{"compound": "monoclinic ordered WSe0.25S1.75", "space_group": "Cm", "method": "PET-OMat-S+D3(BJ) (machine-learned potential)", "volume [Å³/atom]": 17.9}
{"compound": "orthorhombic Y2SSe2", "space_group": "Immm", "method": "PET-OMat-S (machine-learned potential)", "volume [Å³/atom]": 28.2}
{"compound": "KPtF6", "space_group": "R-3", "method": "DFT (PBEsol)", "volume [Å³/atom]": 14.7}
{"compound": "orthorhombic IrPdGe2", "space_group": "Pmn21", "method": "SevenNet-l3i5 (machine-learned potential)", "volume [Å³/atom]": 16.2}
{"compound": "monoclinic Mg3Pt7", "space_group": "C2/m", "method": "r2SCAN+D3(BJ)", "volume [Å³/atom]": 15.0}
{"compound": "cubic VRh3", "space_group": "Pm-3m", "method": "DFT (PBEsol)", "volume [Å³/atom]": 13.2, "experiment": "volume 13.55 Å³/atom (diffraction)"}
{"compound": "FePt5Zn4", "space_group": "P4/mmm", "method": "DFT (PBEsol)", "volume [Å³/atom]": 13.9}
{"compound": "orthorhombic Ca2Pd5PtAl4", "space_group": "Cmmm", "method": "DFT-LDA", "volume [Å³/atom]": 17.0}